First-principles data

* KCoPt2O6 (P-31m), temperature: 300: r²SCAN+U c-axis lattice thermal conductivity at 300 K from the Boltzmann transport equation with r2SCAN+U 1.24 W/(m·K)
* orthorhombic HfLu6O11 (Cmc2_1): PBE0 (remark: without LO-TO splitting) maximum zone-center phonon frequency (no LO-TO splitting) 651 1/cm
* orthorhombic TeO2 (Pca2_1): HSE06+D3 E_form -0.92 eV/atom; vs lab value: TeO2 (P41212): formation enthalpy -77.69 kcal/mol (298 K)
* orthorhombic PtW (Pmma): r²SCAN+rVV10 net magnetization 0.00 μB/atom
* rhombohedral Ga2SbSe2 (R-3m): r²SCAN+rVV10 ρ_calc 5.14 g/cm3, ΔE vs. competing phases 44 meV/atom, cohesive energy 3.35 eV/atom
* Ni3Be5 (Im-3m): r²SCAN E_form -0.34 eV/atom
* SrThAsP (F-43m): r²SCAN+rVV10, from the elastic constants polycrystalline longitudinal sound velocity 4.57 km/s, S-wave velocity V_S of the polycrystalline aggregate 2.69 km/s, elastic Debye temperature 288 K
* Mn2Ru6N (P-3m1), (0001) surface: r²SCAN work function 5.72 eV
* orthorhombic GaScMnS4 (Pnma), gap: HSE06, wavelength: 589, thickness: 500: r²SCAN with independent particles and HSE06's gap, where absorption reaches 1 per μm photon energy at which the absorption coefficient reaches 1 μm⁻¹ 2.82 eV
* cubic SnAuLa (F-43m): HSE calculated min. direct gap 0.84 eV
* tetragonal Zn2HgMgSe4 (I-42m): r²SCAN+rVV10 max. principal κ_L (300 K, BTE, r2SCAN) 2.58 W/(m·K)
* tetragonal MnCrSi4 (P4/mmm): r²SCAN+DMFT at 600 K with a fixed double counting (remark: with mostly assumed scattering) S²σ (paramagnetic, DMFT, T = 600 K) 2.5 μW/(cm K²), κ_e(600 K) from paramagnetic DMFT 5.9 W/(m·K)
* orthorhombic GaAu (Pnma): GGA-PBEsol net magnetization 0.00 μB/atom
* trigonal NiCo2Mn3(11-20) surface (P-3m1): r²SCAN surface energy σ 2.33 J m⁻²
* triclinic Ti3Cu3Li5GeO12 (P-1): r²SCANh volume per atom 9.8 A^3/atom
* tetragonal Rb3Ba2ReO12As2 (I4_1/acd): r²SCAN0 net magnetization 0.00 μB/atom
* LiCa2N8 (P4/mmm): r²SCAN E_form -0.39 eV/atom
* monoclinic Bi4La2O9 (C2): r²SCANh static dielectric constant ε_0 37.0
* rhombohedral AlMgCa3CO2N (R3m): HSE calculated band gap E_g 2.40 eV
* orthorhombic CsSb2I7 (Fmm2): r²SCAN+rVV10 (remark: without LO-TO splitting) maximum zone-center phonon frequency (no LO-TO splitting) 189 1/cm
* orthorhombic AlCo2Y2 (Immm): r²SCAN maximum atomic magnetic moment μ_max 1.49 μB, magnetisation μ_0M 0.28 T, spin polarization ratio at the Fermi energy (absolute value) 25 %, FM stabilisation energy against the most favourable competing order 8 meV per magnetic atom
* tetragonal Al4InAs5 (I-4m2): r²SCAN+rVV10 ρ_calc 4.18 g/cm3, ΔE vs. competing phases 9 meV/atom, cohesive energy 3.84 eV/atom
* orthorhombic CoWB (Pnma): r²SCAN volume per atom 10.1 A^3/atom; vs lab value: volume 10.20 Å³/atom (diffraction)
* tetragonal GeSi7C8 (P-4m2): HSE calculated band gap E_g 2.27 eV
* tetragonal GaSe (I4/mcm): r²SCANh calculated min. direct gap 0.69 eV, calculated electronic band gap E_g with SOC included 0.67 eV, ρ_calc 5.18 g/cm3, ΔE vs. competing phases 230 meV/atom; vs lab value: GaSe (hexagonal layered): smallest direct gap 2.2 eV; GaSe (hexagonal, P63/mmc): density 5.03 g/cm³; GaSe (layered): band gap 2.05 eV (300 K, direct)
* RbInSb4 (C2), temperature: 300: derived from AMSET without the carriers' screening of phonons (r²SCAN's bands fitted to HSE06's, with spin-orbit coupling), and from the phonons' Boltzmann equation (r²SCAN+rVV10) figure of merit zT at 600 K and optimal electron doping, with κ_l scaled from its 300 K value 2.39
* NiPSe3 (C2/m): r²SCAN+rVV10 volume per atom 21.5 A^3/atom
* BeGa2GeN4 (Pmn21): HSE calculated min. direct gap 4.05 eV, calculated electronic band gap E_g with SOC included 4.05 eV, ρ_calc 5.62 g/cm3, ΔE vs. competing phases 21 meV/atom
* Pb3MgS4 (I4/mmm): r²SCAN+rVV10 calculated band gap E_g 0.54 eV
* orthorhombic SiOSe (I2_12_12_1): r²SCAN+rVV10 net magnetization 0.00 μB/atom
* LaCuC2 (Amm2): GGA-PBEsol volume per atom 14.0 A^3/atom
* triclinic ZnCdSi2AsP3 (P1): r²SCAN net magnetization 0.00 μB/atom